Q: What does DFT-PBE give for Fe2CrO6 (space group I4122)?
A: The volume is 35.8 A^3/atom.

Q: What does DFT-HSE06 give for Rb2SnAs2 (space group Ibam)?
A: The volume is 37.1 A^3/atom.
In the lab, it shows a volume of 36.15 Å³/atom (diffraction).

Task: estimate the r²SCAN+rVV10 result for SrGe3Br6 (space group Cc).
Answer: volume 32.2 A^3/atom

Q: What does r²SCAN+U+rVV10 give for VI2 (space group Pbcn)?
A: The volume is 31.4 A^3/atom.

Task: estimate the DFT-PBE result for Co2(OH)3Br (space group R-3m).
Answer: volume 11.6 A^3/atom

Task: estimate the DFT-PBEsol result for Y2FeCo3 (space group P63/mmc).
Answer: volume 14.9 A^3/atom

Task: estimate the DFT-r2SCAN result for LaGeBi (space group Cmcm).
Answer: volume 28.8 A^3/atom

Q: What does r²SCAN+rVV10 give for NiAl2Cl8 (space group C2/m)?
A: The volume is 24.6 A^3/atom.